First-principles data

When rhombohedral WAl5 (R32) (-2% biaxial strain parallel to (10-10)) is calculated with OFR2, the mean atomic volume is 15 Å³/atom. When L12 VPd3 (+0.5% biaxial strain parallel to (001)) is calculated with AM05, the electronic density of states near the Fermi level (within about 0.2 eV) is 1.163 states/eV per atom, the spin polarization near the Fermi level is 89.09 %, the largest single-site spin moment (m_max) is 1.287 μ_B, the strain energy Es is 0.595 meV per atom and the mean in-plane normal stress in the tension-positive convention is 1.394 GPa. When rhombohedral Hf6NO (R-3) (under 3 GPa pressure) is calculated with hybrid DFT (HSE06), the mean atomic volume is 17 Å³/atom. We ran r2SCAN+D3(BJ) on C2N2 (Pbca) (-2% biaxial strain in the (001) plane) and found that its computed lowest direct band-gap energy E_dir is 4.898 eV. We ran DFT (r2SCAN) on tetragonal PbO2 (I4/m) and found that its electron effective mass is 0.29 m_e. When monoclinic BAl3As2P2 (Pm) is calculated with GFN1-xTB (tight binding), the θD^el is 415.8 K. We ran r2SCAN-L on orthorhombic W3Co3Pt2 (Pmm2) and found that its net magnetic moment μ is 0.6 μB per atom. We ran DFT (PBEsol) on SrCrO2 (P4/mmm) (+2% biaxial strain in the (100) plane) and found that its net magnetic moment μ is 0.0 μB per atom. When orthorhombic MgCdZnHgTe4 (Pmm2) (uniaxially strained by +2% along [010]) is calculated with mBJ, the mh* (harmonic average over directions) is 0.342 m_e. When monoclinic Cs4MgCdGe2 (C2/m) (lattice fixed to that of Cs4MgCdPb2) is calculated with DFT (r2SCAN), the computed E_gap is 0.3 eV. When triclinic C4H12Br6O4Ta2 (P-1) (-4.5% biaxial strain parallel to (001)) is calculated with r2SCAN+D3(BJ), the mean atomic volume is 14 Å³/atom. Measurements on unstrained C4H12Br6O4Ta2 (P-1) find a volume of 14.38 Å³/atom (100 K, diffraction). When hexagonal Ca2PdCuP2 (P-6m2) (+1% biaxial strain parallel to (0001)) is calculated with hybrid DFT (HSE06), the computed E_gap is 0.0 eV.